Computed values

## C13H14ClN (P21)
HSE06 hybrid DFT results
calculated E_gap: 3.59 eV

## BaAu6Al (R-3m)
r2SCAN meta-GGA results
ε2^inter(0.5 eV): 95
ε2^inter(0.75 eV): 39
ε2^inter(1 eV): 19
ε2^inter(1.25 eV): 22
ε2^inter(1.5 eV): 19
ε2^inter(2 eV): 21

## Ca2CeThN4 (P2/m)
r2SCAN meta-GGA results
energy separation ΔE to the next valence band: 0.01 eV

## Zr2Zn2Sn (Cmmm)
r2SCAN meta-GGA results
Zn–Zn nearest-neighbor distance: 2.48 Å
distance between the nearest zinc and tin atoms: 2.73 Å
distance between the nearest zirconium and zinc atoms: 2.85 Å

## V2WO6 (P42/mnm)
r2SCAN+U results
maximum spin moment within an atomic sphere: 1.51 μB
min E(other magnetic orders) − min E(altermagnetic orders): -52 meV per magnetic atom
measured: ordered moment 0.9 μB (for V, neutron powder diffraction)

## ZrMn2Ga5 (I4/mmm)
r2SCAN meta-GGA results
ε2^inter(0.5 eV): 47
ε2^inter(0.75 eV): 36
ε2^inter(1 eV): 34
ε2^inter(1.25 eV): 30
ε2^inter(1.5 eV): 29
ε2^inter(2 eV): 28

## CaMgAuZn (F-43m)
r2SCAN meta-GGA results
reflectance at 450 nm: 72 %
reflectance at 550 nm: 85 %
reflectance at 633 nm: 87 %
reflectance at 650 nm: 88 %

## MgPd3Ga2 (P4/mmm)
r2SCAN meta-GGA results
average volume per atom: 15.0 A^3/atom

## Ag8SeF6 (R-3)
HSE06 hybrid DFT results
calculated E_gap: 0.84 eV

## Rb3(B12H12)Br (R-3m)
r2SCAN + spin-orbit coupling results
valence-band spin splitting: 0.00 meV
α (VB spin splitting): 0.00 eV Å
SOC-induced conduction-band spin splitting: 0.00 meV
spin-splitting coefficient αCB: 0.00 eV Å

## Ca3Ag2F8 (P2/m)
r2SCAN meta-GGA results
average volume per atom: 18.1 A^3/atom

## Hf2CBi2 (R-3m)
r2SCAN+rVV10 results
unscreened plasma frequency: 5.75 eV
root-mean-square Fermi velocity: 9.17 ×10⁵ m/s
ρ0λ product: 14.9 ×10⁻¹⁶ Ω m²
lowest free-carrier plasma energy: 1.61 eV
maximum plasma frequency: 6.95 eV
ρ0λ along the best axis: 10.4 ×10⁻¹⁶ Ω m²